Calculated properties

We ran DFT (PBE) on SnGeTe2 (space group Pm) (+1% biaxial strain in the (001) plane) and found that its unit cell dimension a is 4.575 Å, its b lattice parameter is 4.407 Å, its c-axis lattice parameter is 6.310 Å, its crystal density is 5.835 g cm⁻³, its mean nearest-neighbour (NN) spacing is 2.904 Å and its min. Ge–1NN distance is 2.836 Å.
Experiment gives InSbSe3 (α, orthorhombic) a band gap of 1.1 eV. When InSbSe3 (space group R3m) is calculated with HSE06@PBE, the theoretical E$_{gap}$ is 0.5 eV.
When Ga$_2$NAs (space group P3m1, No. 156) is calculated with PET-MAD-S 1.6 (machine-learned potential), the E$_{form}$ is -0.2 eV per atom.
We ran HSE03 on Te$_3$O$_4$ (space group Pmmm, No. 47) (remark: doubtful: the step to a band edge, which was taken from another method's bands, may not hold here) and found that its theoretical E$_{gap}$ is 0.2 eV.
When GaAl$_2$In$_2$Y$_3$N$_8$ (space group Cm, No. 8) (uniaxial [100] strain of -2.4%) is calculated with DFT (PBEsol), the theoretical minimum direct energy gap is 1.513 eV.
When MoZr$_3$N$_2$ (space group Imm2, No. 44) is calculated with DFT-LDA, the cell volume per atom is 15 Å³ per atom.
When CsNaSeO4 (space group P-3m1) is calculated with HSE06@PBE, the theoretical minimum direct energy gap is 5.423 eV.
When SiO$_2$ (space group Fd$\bar{3}$m, No. 227) (uniaxial [001] strain of -1.2%) is calculated with DFT (PBE), the strain-induced change in total energy is 0.632 meV per atom and the uniaxial stress (+ tensile, − compressive) is -0.911 GPa.
We ran HSE06+D4+SOC on Cd$_2$SeTe (space group P3m1, No. 156) and found that its theoretical minimum direct energy gap is 0.770 eV.
When KLi6BiO6 (space group R-3m) (+1.5% uniaxial strain along [1-100]) is calculated with HSE06@PBE, the theoretical E$_{gap}$ is 2.9 eV.
In the lab, SnO2 (P42/mnm) shows a static permittivity of 9 (ceramic). We ran DFT (PBEsol) on SnO$_2$ (space group P3$_1$21, No. 152) and found that its ε(0) is 8.
When In$_2$Co$_6$Mn$_3$Sb (space group P$\bar{3}$m1, No. 164) is calculated with r2SCAN meta-GGA, the magnetic moment per atom is 1.4 μB/atom.
When GaInSb$_2$ (space group P3m1, No. 156) is calculated with DFT (PBE), the Hill shear modulus is 22.17 GPa, the E$_{Hill}$ is 56.03 GPa, the elastic tensor component C$_{11}$ is 70.28 GPa, the elastic tensor component C$_{12}$ is 26.98 GPa, the elastic tensor component C$_{13}$ is 18.53 GPa and the elastic tensor component C$_{33}$ is 87.03 GPa.
When NbMo (space group Cmmm) is calculated with MACE-MPA-0 (machine-learned potential) (remark: without LO-TO splitting), the top zone-centre optical mode is 226 cm^-1.
We ran PBE+U on LiNiF4 (space group Cmmm) and found that its max. atomic spin moment m$_s$ is 2.348 μ_B.
When zinc-blende HfC (space group F$\bar{4}$3m, No. 216) is calculated with HSE06@PBE, the theoretical E$_{gap}$ is 1.1 eV.
In experiments on unstrained AlAs (zincblende, F-43m), the smallest direct gap is 2.95 eV (300 K). We ran HSE06@PBE on zinc-blende AlAs (space group F-43m) (-3% uniaxial strain along [111], other dimensions held) and found that its theoretical minimum direct energy gap is 2.591 eV.
We ran PBE+D3(BJ) on SnZrO$_4$ (space group P$\bar{3}$m1, No. 164) (ε$_{biax}$ = +0.75% in the (0001) plane) and found that its strain-induced change in total energy is 1.733 meV per atom and its average of the two in-plane principal stresses (tension taken as positive) is 2.890 GPa.
When In2AlN3 (space group P-3m1) (+2.4% uniaxial strain along [11-20]) is calculated with GLLB-SC, the electron band mass is 0.15 m_0.
When ZrPtS4 (space group P2/m) (+1.5% biaxial strain in the (100) plane, other dimensions held) is calculated with r2SCAN meta-GGA, the electron band mass is 0.47 m_0.
When Ge$_2$VBiS$_5$ (space group P3m1, No. 156) is calculated with rVV10, the max. atomic spin moment m$_s$ is 1.822 μ_B.
In the lab, InP (F-43m) shows a volume of 25.41 Å³/atom (diffraction). We ran r²SCAN+D4 on wurtzite InP and found that its cell volume per atom is 25 Å³ per atom.
We ran DFT (PBEsol) on Pb$_2$RbCsI$_6$ (space group P4/mmm, No. 123) and found that its crystal density is 4.772 g cm⁻³, its mean nearest-neighbour (NN) spacing is 3.373 Å, its unit cell dimension a is 6.224 Å, its c-axis lattice parameter is 12.52 Å and its mean distance between the iodine site and the 2 closest atoms is 3.118 Å.
When ZrHfSi$_2$O$_8$ (space group Pmmm, No. 47) (constrained to the HfTiSi$_2$O$_8$ lattice) is calculated with HSE06 hybrid DFT, the theoretical minimum direct energy gap is 3.628 eV.
We ran DFT (PBE) on Zn6GaAl3O12 (space group Cm) (-2% uniaxial strain along [001]) and found that its electron band mass is 0.25 m_0.
We ran DFT (PBE) on TaSi$_2$ (space group Fddd, No. 70) and found that its DOS at E$_F$ is 0.311 states/eV per atom.
We ran PBE+U on VLa$_2$KO$_6$ (space group C2/m, No. 12) and found that its max. atomic spin moment m$_s$ is 0.000 μ_B.
We ran DFT (PBE) on Ti3VO8 (space group C2/m) (+1.8% shear strain between [010] and [100]) and found that its max. atomic spin moment m$_s$ is 0.872 μ_B, its strain-induced change in total energy is 1.106 meV per atom and its τ is 1.947 GPa.
We ran GW (G0W0@LDA) on NbInO$_4$ (space group Cmmm, No. 65) (ε$_{biax}$ = +2% in the (001) plane) and found that its theoretical minimum direct energy gap is 3.315 eV.
When AgCs$_2$SbCl$_6$ double perovskite (space group Fm$\bar{3}$m, No. 225) is calculated with DFT (PBE), the theoretical minimum direct energy gap is 2.372 eV.
When Si2CGe (space group R3m) (+0.75% uniaxial strain along [11-20]) is calculated with PET-OMat-S (machine-learned potential), the cell volume per atom is 15 Å³ per atom.
When Co (Fm-3m) is measured, the bulk modulus is 187 GPa (fcc). We ran DFT (PBEsol) on fcc Co (remark: doubtful) and found that its bulk modulus is 253 GPa.